Simulation summary

Crystal	Symmetry	Functional	Remark	Formation energy from the elements [eV atom⁻¹]	experiment
MgMnFe4O8	F-43m	PBE+U	-	-1.98	-
InPbSi	P63/mmc	PBEsol	-	0.33	-
hexagonal AsBInN	P-6m2	r2SCAN+D3(BJ)	-	0.37	-
orthorhombic BC2O	Pmm2	revPBE	doubtful: it relaxed to a cell whose proportions differ from the given one's by over 8%	-0.19	-
LaOs4Sb12	Im-3	r2SCAN	-	-0.26	-
K2PtCl6-type Cl6HfRb2	-	r2SCAN	-	-2.30	-
Ta2O5	Pmmn	r2SCAN	doubtful: it includes the strain energy of another functional's geometry	-3.10	Ta2O5 (β, orthorhombic): formation enthalpy = -2045.3 kJ/mol
B1 NZr	-	revPBE	-	-1.59	formation enthalpy = -365.3 kJ/mol (298 K, NIST-JANAF thermochemical tables)